DFT results

yttrium orthoaluminate (space group R-3, No. 148), +1.5% biaxial strain in the (0001) plane by HSE06@PBE → computed E_gap 6.44 eV
Ti2NbN3 (space group P-3m1, No. 164) by AM05 → computed E_gap 0.00 eV
tantalum diarsenide (space group P6222, No. 180) by PBEsol → computed E_gap 0.00 eV
stannite CuZn2InS4 by PBEsol → computed E_gap 0.79 eV
MoVN2 (space group P4/mmm, No. 123), at 10 GPa by PBEsol → computed E_gap 0.00 eV
defect chalcopyrite zinc indium selenide, +1% biaxial strain in the (001) plane by HSE06@PBE → computed E_gap 1.71 eV; vs measured: unstrained ZnIn2Se4 (defect chalcopyrite, I-4): band gap = 1.82 eV (298 K)
wurtzite aluminum antimonide by vdW-DF-C09 → computed E_gap 1.10 eV; vs measured: AlSb (F-43m): band gap = 1.58 eV (indirect)
KAgBr2 (space group P-3m1, No. 164) by LAK → computed E_gap 2.95 eV
Mn2HgTe3 (space group I-4m2, No. 119) by r2SCAN (remark: not the ground state) → computed E_gap 0.36 eV
MoNbS4 (space group Cmmm, No. 65) by r2SCAN → computed E_gap 0.00 eV
tantala (space group Cmmm, No. 65) by LDA → computed E_gap 2.05 eV; vs measured: Ta2O5 (phase not stated): band gap = 4.2 eV (300 K)
BaPbSn2O6 (space group P4/mmm, No. 123) by HSE06@PBE → computed E_gap 2.84 eV
alpha-cesium lead triiodide (space group Pm-3m, No. 221) by r2SCAN → computed E_gap 1.73 eV
Sn2AsBr (space group Amm2, No. 38) by rev-vdW-DF2 → computed E_gap 0.00 eV
hexagonal close-packed magnesium, -1% biaxial strain in the (0001) plane by PW91 → computed E_gap 0.00 eV; vs measured: unstrained Mg (hex, P63/mmc): band gap = 0 eV (a metal, no gap)
SnSi2O6 (space group C222, No. 21) by PBE+U → computed E_gap 3.20 eV
CsInClBr (space group P4mm, No. 99) by HSE06@PBE → computed E_gap 3.39 eV
Fe4CoPt3 (space group I4/mmm), -1.2% biaxial strain in the (001) plane by LDA → computed E_gap 0.00 eV
mercury indium sulfide (space group I-4, No. 82) by HSE06@PBE → computed E_gap 2.01 eV; vs measured: HgIn2S4 (spinel, Fd-3m): band gap = 2.0 eV
ZrTiS4 (space group P-4m2), at 4 GPa by rSCAN → computed E_gap 0.36 eV
BaPbZr2O6 (space group Pmm2) by mBJ → computed E_gap 4.29 eV
GaAl3N4 (space group P3m1, No. 156), +0.8% uniaxial strain along [0001] by GW (G₀W₀@PBE) → computed E_gap 4.93 eV; vs measured: GaAl3N4 (alloy, P63mc): band gap = 5.2 eV (film, doped, 295 K, photoluminescence)
rock-salt lead telluride, +0.8% biaxial strain in the (111) plane by GW (G₀W₀@PBE) → computed E_gap 0.78 eV; vs measured: unstrained PbTe (Fm-3m): band gap = 0.29 eV (bulk)
Mo2S3Se (space group P3m1), -3% uniaxial strain along [0001], other dimensions held by GW (G₀W₀@PBE) (remark: doubtful) → computed E_gap 0.86 eV; vs measured: Mo2S3Se (alloy, P63/mmc): optical gap = 1.79 eV (1 layer, photoluminescence)
cubic perovskite STO, +0.5% biaxial strain in the (001) plane by WC → computed E_gap 1.74 eV; vs measured: unstrained SrTiO3 (Pm-3m): band gap = 3.2 eV (powder, photoelectrochemical photocurrent spectrum)
RuFe (space group R-3m) by WC (remark: not the ground state) → computed E_gap 0.00 eV
2H-silicon carbide, +0.75% biaxial strain in the (0001) plane by rSCAN → computed E_gap 2.76 eV; vs measured: unstrained SiC (2H, P63mc): band gap = 3.2 eV
Pb2HfZrO6 (space group R3m, No. 160), +1% uniaxial strain along [11-20] by PBEsol → computed E_gap 2.91 eV
GeSi5 (space group P3m1, No. 156) by GFN1-xTB (tight binding) → computed E_gap 0.42 eV
La2YAl3O9 (space group Cmmm), +2.4% biaxial strain in the (001) plane, other dimensions held by PBEsol → computed E_gap 2.90 eV
Hf3Si3N8 (space group Imm2, No. 44), at 8 GPa by r2SCAN → computed E_gap 1.98 eV
corundum-type indium(III) oxide (space group R-3c, No. 167) by PBE+D3(BJ) → computed E_gap 0.89 eV; vs measured: optical gap = 3.7 eV (corundum (α))